Simulation summary

ordered Hg$_{2}$Sn$_{0.5}$Ge$_{0.5}$Se$_{4}$ [C2, #5] | HSE06@PBE | computed E$_{gap}$ 0.98 eV
SnWO5 [Cc], -1% uniaxial strain along [010] | AM05 | computed E$_{gap}$ 1.52 eV
tantalum monoarsenide [I4$_{1}$md, #109], -1% equibiaxial strain in (001) | MS2 | computed E$_{gap}$ 0.00 eV
BiAsSb$_{6}$Se$_{12}$ [Pm, #6], +1% equibiaxial strain in (001) | HSE03 (remark: doubtful: the gap is so narrow that the bands may be crossed or inverted) | computed E$_{gap}$ 0.03 eV
VIrSi$_{2}$ [Pmc2$_{1}$, #26], -3% equibiaxial strain in (001) | rev-vdW-DF2 | computed E$_{gap}$ 0.00 eV
ordered FeSe$_{0.5}$Te$_{0.5}$ [P$\bar{3}$m1, #164] | PW91 | computed E$_{gap}$ 0.00 eV
HgInGaSe$_{4}$ [Aem2, #39], pressure: 2 GPa | DFT (LDA) | computed E$_{gap}$ 0.16 eV
HfSSe [P$\bar{3}$m1, #164], pressure: 8 GPa | r²SCAN+rVV10 | computed E$_{gap}$ 0.27 eV
ordered AgTa$_{0.5}$Nb$_{0.5}$O$_{3}$ [R3, #146] | PBE0@PBE | computed E$_{gap}$ 4.71 eV
Al$_{6}$N$_{5}$P [Cm, #8], with the lattice vectors of Ga$_{6}$N$_{5}$P | hybrid DFT (HSE06) | computed E$_{gap}$ 1.25 eV
germanium oxide [C2/c, #15] | HSE06@PBE | computed E$_{gap}$ 5.23 eV [observed: GeO2 (rutile, P42/mnm): band gap = 4.68 eV]
Gd2RuMnO6 [Fm-3m] | TPSS | computed E$_{gap}$ 0.00 eV
PdNi$_{3}$GeSi$_{3}$ [Pm, #6], (100) in-plane biaxial strain of -2.25%, no out-of-plane cell relaxation | PW91 | computed E$_{gap}$ 0.00 eV
ordered Hf$_{0.5}$Zr$_{0.5}$NF [P$\bar{4}$m2, #115], under uniaxial strain of +3% in the [110] direction, other dimensions fixed | HSE06@PBE | computed E$_{gap}$ 4.89 eV
tetragonal perovskite lead titanium oxide, under uniaxial strain of +1.6% in the [001] direction, other dimensions fixed | DFT (PBE) | computed E$_{gap}$ 1.96 eV
GdLaRu$_{4}$Si$_{4}$ [Cmmm, #65], -0.5% equibiaxial strain in (010) | DFT (PBEsol) | computed E$_{gap}$ 0.00 eV
ordered CdSe$_{0.5}$Te$_{0.5}$ [P3m1, #156], +1.6% equibiaxial strain in (0001) | GW (G0W0 from PBE) | computed E$_{gap}$ 0.86 eV
HfWCGe [R3m] | DFT (PBEsol) | computed E$_{gap}$ 0.00 eV
ordered Hf$_{0.75}$Zr$_{0.25}$O$_{2}$ [P$\bar{4}$m2, #115] | DFT (r2SCAN) | computed E$_{gap}$ 4.95 eV
PdAuAg$_{6}$ [P4/mmm, #123], -3% strain applied along the [001] axis | MS2 | computed E$_{gap}$ 0.00 eV
orthorhombic lithium magnesium nitride, -4.5% equibiaxial strain in (100) | DFT (LDA) | computed E$_{gap}$ 2.10 eV [observed: unstrained LiMgN (alloy, Fm-3m): band gap = 3.2 eV (photoacoustic spectroscopy)]
Ge$_{3}$SiC [R3m, #160], -1% strain applied along the [0001] axis | DFT (PBEsol) | computed E$_{gap}$ 0.00 eV
CaZnO2 [P3m1], -4.5% biaxial strain in the (11-20) plane | hybrid DFT (HSE06) | computed E$_{gap}$ 3.23 eV
Al2PSb [R3m], -1.6% biaxial strain in the (11-20) plane | HSE06@PBE (remark: doubtful: the step to a band edge, which was taken from another method's bands, may not hold here) | computed E$_{gap}$ 0.85 eV
3C-SiC [F-43m] | mBJ | computed E$_{gap}$ 2.36 eV [observed: band gap = 2.39 eV (3C)]
IrAg [P-6m2] | DFT (r2SCAN) | computed E$_{gap}$ 0.00 eV
InAlO$_{3}$ [R3c, #161], +1% equibiaxial strain in (0001) | DFT (LDA) | computed E$_{gap}$ 2.35 eV
cadmium hafnate [Cm, #8] | DFT (PBE) | computed E$_{gap}$ 2.06 eV
ordered In$_{0.5}$Ga$_{0.5}$Sb [P3m1, #156], pressure: 3 GPa | r²SCAN+D3(BJ) (remark: doubtful: so small a gap may close between the k-points) | computed E$_{gap}$ 0.05 eV [observed: In0.5Ga0.5Sb (alloy, F-43m) at ambient pressure: band gap = 0.34 eV]
HfSnO$_{4}$ [Cmmm, #65] | LAK | computed E$_{gap}$ 3.23 eV
palladium disulfide [Pa$\bar{3}$, #205], with the lattice vectors of PdSe$_{2}$ | PBE+D2 | computed E$_{gap}$ 0.00 eV [observed: unstrained PdS2 (Pbca): band gap = 0.7 eV]
In2Ga2PAs3 [Pm] | GW (G0W0 from PBE) | computed E$_{gap}$ 0.75 eV